cubic Au (gold) (Fm-3m, No. 225) by PBEsol -> density 19.29 g/cm³, mean distance to the nearest neighbour 2.883 Å, lattice constant a 4.078 Å, mean distance from the Au site to its 12 nearest neighbours 2.883 Å [experiment: density 19.3 g/cm³ (pure), a = 4.078 Å (fcc, 298 K)]